First-principles data

Li2Cd3Cl8 [C2/m] by DFT-r2SCAN => net magnetic moment 0.00 μB per atom
HgNa2Cl4 [Pbam, No. 55], without spin polarization by r2SCAN+rVV10 => volume 23.4 Å³ per atom
WTi2O6 [Cm, No. 8] by r2SCAN+U => largest atomic moment 0.87 μB, magnetisation 0.00 T
Tl2S5 [P212121] by r2SCAN+rVV10 => volume 25.7 Å³ per atom [measured: volume = 25.97 Å³/atom (diffraction)]
(0001)-oriented BiPb2TlSe4 surface [R-3m, No. 166] by r2SCAN+rVV10 => surface energy 0.35 J/m²
HgMg2Te3 [P3m1, No. 156] by r2SCAN+rVV10 => volume 33.9 Å³ per atom
Ga12Zn5O2N14 [Imm2, No. 44], temperature: 300, grain: 100 by DFT-r2SCAN => lattice thermal conductivity in its best direction at 300 K by the Boltzmann equation in r2SCAN 49.82 W/(m K), mean lattice thermal conductivity with one isotope of each element at 300 K by the Boltzmann equation in r2SCAN 39.30 W/(m K), share of the heat-carrying phonons' scattering that is by four-phonon collisions at 300 K by the Boltzmann equation in r2SCAN 4.3 %, free path beyond which half of the heat is carried at 300 K by the Boltzmann equation in r2SCAN 253.4 nm, lattice thermal conductivity along a at 300 K by the Boltzmann equation in r2SCAN 49.82 W/(m K), lattice thermal conductivity along b at 300 K by the Boltzmann equation in r2SCAN 8.22 W/(m K)
Ga7InO12 [P-1, No. 2] by DFT-HSE06 => formation energy -1.91 eV per atom